Simulation summary

Compound & Space group & Case & Method & DOS within ~0.2 eV of E$_F$ [states/eV per atom] & Mean Fermi velocity ⟨v$_F$⟩ [10⁵ m/s] & ħω_p (directional average) [eV] & (ρλ)_avg over directions [10⁻¹⁶ Ω m²] & lab value \\
\hline
rock-salt HfN & Fm$\bar{3}$m & P = 1.5 GPa & LDA & 0.290 & 11.35 & 9.538 & 6.374 & HfN (Fm-3m): plasma energy = 7.3 eV (film, 295 K, Drude-Lorentz fit to published optical spectra) \\